Sb, (10-11)-oriented film, about 11 Å thick, with As for the outermost Sb by PBE (remark: doubtful: a label or description may not fit the structure that was computed) -> theoretical band gap 0.00 eV
TiZnAs2S8 in C2 by MACE-MPA-0+D3(BJ) (machine-learned potential) -> volume 21.8 Å³ per atom
AlSc3N4 in I4/mmm, N-site C (CN) (next to 1 Al and 5 Sc), 1 in 16 by PBE (remark: doubtful) -> net spin moment of the cell 0.461 μB, largest spin moment on one atom 0.109 μB
GaAlAs2 in P3m1, neutral Al vacancy (site 1 of 2), under +2.4% of biaxial strain in the (0001) plane, 32-atom cell by PBE -> mean outward shift of the defect site's first shell of neighbours 0.000 Å, largest shift of a host atom 0.128 Å
(010)-oriented Al2GaIn2As5 surface in Cm, 4.1 Å film by HSE06@PBE -> electron affinity 3.36 eV
In6Al in C2/m by PBE (remark: without LO-TO splitting) -> highest zone-center phonon frequency 176 cm⁻¹
AlBN2 in P-4m2, neutral Al vacancy defect (VAl), under -1.2% of biaxial strain in the (001) plane, 64-atom cell by r2SCAN -> net spin moment of the cell 1 μB, largest spin moment on one atom 0.190 μB
(10-10)-oriented Na2ClBr surface in R-3m, 10.8 Å film by HSE03 -> theoretical band gap 3.77 eV
PtSSe in P21/m, neutral S vacancy defect (VS), 24-atom cell, from the pure elements by rev-vdW-DF2 (remark: doubtful: it includes the strain energy of another functional's geometry) -> formation energy 2.03 eV
WMoS2Se2 in P3m1 by PBE0@PBE -> theoretical widest gap near the Fermi level 1.364 eV, theoretical gap between filled and empty levels 1.364 eV [experimental value: WMoS2Se2 (alloy, P63/mmc): optical gap = 1.74 eV (nanostructure, UV-Vis absorbance)]
YPbPS in P4/mmm, (110) surface, 11.5 Å film by PBEsol -> surface energy 0.54 J/m²
(10-10)-oriented TaCsTe3 surface in P63/mmc, 6.9 Å film by PBEsol -> density of states within about 0.2 eV of the Fermi level 0.374 states/eV per atom
(010)-oriented Ta2O5 surface in Pmmn, 13.1 Å film by PBE -> electron affinity 4.54 eV [experimental value: Ta2O5 (phase not stated): electron affinity = 3.3 eV]
WMoSSe3 in P3m1, As substituting for Se (site 3 of 3), under -2% of biaxial strain in the (0001) plane, 1 in 12 by PET-OMat-S+D3(BJ) (machine-learned potential) -> substitution energy 1.03 eV
Pd2GeSi in Pmn21 by SevenNet-l3i5 (machine-learned potential) -> lowest optical phonon at the zone centre (negative if imaginary) 62.12 cm⁻¹
Nb2TaCN2 in P3m1, Nb-site Pb (PbNb) (next to 3 C and 3 N), 1 in 8 by rev-vdW-DF2 (remark: doubtful: it includes the strain energy of another functional's geometry) -> substitution energy 6.99 eV